DFT results

| crystal | space group | system | functional | atomic volume [Å³/atom] | expt. |
|---|---|---|---|---|---|
| Fe2P-type Pd2Si | - | - | PBE | 14.4 | volume = 13.94 Å³/atom (diffraction) |
| Al2TaNbN4O2 | P1, #1 | -0.8% uniaxial strain along [100] | PET-OMat-S (machine-learned potential) | 16.5 | - |
| Cs2TeBrF6 | Fm-3m, #225 | - | optB88-vdW | 24.6 | - |
| AlGaN2 | P4/mmm, #123 | - | r2SCAN | 8.8 | - |